Q: What does r²SCAN give for Ni2Ge (space group P-62m)?
A: The ΔEf is -0.26 eV atom⁻¹.
In the lab, Ni2Ge (Pnma) shows a formation enthalpy of -26.3 kcal/mol (298 K).

Q: What does r2SCAN+U give for Cu3WO6 (space group Pa-3)?
A: The incompressibility is 134 GPa.

Q: What does r2SCAN+rVV10 give for LiTlBaMg(PO4)2(SO4) (space group P-3)?
A: The total magnetic moment per atom is 0.00 μ_B/atom.

Q: What does r²SCAN give for CoReN2 (space group P-6m2) (remark: the magnetic order is undecided)?
A: The total magnetic moment per atom is 0.50 μ_B/atom.

Q: What does r2SCAN+U give for Ra2TaMoO6 (space group Fm-3m)?
A: The volumetric mass density is 9.50 g cm⁻³ and the energy relative to competing phases is -76 meV/atom.

Task: estimate the r²SCAN result for the (331) surface of ScHfOs2 (space group Fm-3m).
Answer: specific surface energy 2.81 J m-2

Q: What does r²SCAN give for Ba8NiPt7Si8 (space group R3)?
A: The total magnetic moment per atom is 0.00 μ_B/atom.

Q: What does r2SCANh give for Zn15PdSn8O32 (space group Cmm2)?
A: The V/N is 11.6 Å³ per atom.

Task: estimate the r²SCAN result for AgZnSiO2(BO3) (space group I-4).
Answer: weighted surface energy γ̄ (Wulff shape) 0.57 J m-2 and equilibrium crystal shape (ECS) flatness 1

Q: What does HSE give for Hg3Zr2Ti3Br10 (space group Cm)?
A: The calculated energy band gap is 1.07 eV.

Task: estimate the BEEF-vdW, on RPBE's structures result for the MnFeNiSi (110) surface (space group F-43m) (slab: large).
Answer: adsorption energy ΔE_H calculated with the BEEF-vdW functional -0.68 eV, adsorption energy ΔE_N calculated with the BEEF-vdW functional -0.73 eV and BEEF-vdW adsorption energy of H relative to that of N 0.05 eV

Q: What does r2SCAN+U give for FeGaO3 (space group C2/m)?
A: The ΔEf is -1.92 eV atom⁻¹.

Task: estimate the r²SCAN result for ordered Mg0.6Hg0.4BeF4 (space group Fddd).
Answer: ΔEf -3.18 eV atom⁻¹

Task: estimate the r²SCAN result for Hf2Zr4Fe9Co3 (space group P-3m1).
Answer: total magnetic moment per atom 1.17 μ_B/atom

Task: estimate the r2SCAN+rVV10 result for C3H10PO3N (space group P21).
Answer: ΔEf -0.70 eV atom⁻¹

Task: estimate the r²SCAN result for CoGaAl2O6 (space group R3).
Answer: total magnetic moment per atom 0.00 μ_B/atom

Q: What does r2SCAN+rVV10 give for In6IrO12 (space group R-3)?
A: The rigidity modulus is 64 GPa and the modulus of elasticity is 171 GPa.

Task: estimate the r²SCAN result for the YPd2 (110) surface (space group Fd-3m).
Answer: specific surface energy 1.35 J m-2

Q: What does HSE06+D3 give for RbNaLiAlAs2 (space group Pbcm)?
A: The total magnetic moment per atom is 0.00 μ_B/atom.

Task: estimate the r²SCAN result for the Sc2Ti2O7 (331) surface (space group Fd-3m).
Answer: specific surface energy 0.96 J m-2

Task: estimate the r²SCAN result for FeAl7Ta16O48 (space group Cmmm).
Answer: ΔEf -3.02 eV atom⁻¹

Task: estimate the GGA-PBEsol result for Sc15VRu8OsPt7 (space group R3m).
Answer: incompressibility 167 GPa

Q: What does GGA-PBEsol give for delafossite CuAlO2 (space group R-3m)?
A: The V/N is 9.9 Å³ per atom.
In experiments on it, the volume is 10.04 Å³/atom (diffraction).

Task: estimate the r2SCAN+rVV10 result for PbGeO4 (space group I41/a).
Answer: incompressibility 165 GPa

Task: estimate the r²SCAN result for the PrNi4Ru (041) surface (space group Cmmm).
Answer: work function φ 3.74 eV

Q: What does r2SCAN+rVV10 give for zinc blende CdTe (space group F-43m)?
A: The energy separation to the next conduction band at the CBM is 3.86 eV, the smallest separation ΔE_min to the next band for near-edge hole states is 0.00 eV, the smallest principal effective mass of holes is 0.57 mₑ, the largest principal effective mass of holes is 0.57 mₑ, the depth of the highest opposite-spin valence state below the valence band maximum is 0.00 eV and the energy separation between the highest and second-highest valence bands at the VBM k-point is 0.00 eV.
Experimentally, it has a hole mass of 0.66 m_e (zincblende, 77 K).

Q: What does r2SCAN+D4 give for RaSiN2 (space group Cmce)?
A: The rigidity modulus is 42 GPa and the modulus of elasticity is 111 GPa.

Task: estimate the r²SCAN result for Zr30Ag5In12Ga (space group I422).
Answer: volumetric mass density 7.39 g cm⁻³, energy relative to competing phases 42 meV/atom, E_coh 4.79 eV atom⁻¹ and electronic DOS g(EF) 0.65 per eV per atom

Task: estimate the PET-MAD, anharmonic (SCPH), on a structure that the potential relaxed and DFT didn't result for MoO3 (space group R3c) (temperature: 300).
Answer: anharmonicity measure σ^A at room temperature without zero-point motion (SCPH, machine-learned potential) 0.20

Q: What does the study of a molecule's splitting in DFT (r2SCAN, on a path from the gas that only a learned potential relaxed) give for the (0001) surface of Hf4TlGaPbN2 (space group P3m1) (remark: on the Hf side of (0001))?
A: The r²SCAN barrier height Eb for dissociative chemisorption of gaseous H2 is 0 eV.

Task: estimate the r²SCAN result for the (COTe)(CO2)7 (10-14) surface (space group R3).
Answer: specific surface energy 0.03 J m-2

Task: estimate the r²SCAN result for the GeAs2O5 (001) surface (space group Pbcn).
Answer: specific surface energy 0.11 J m-2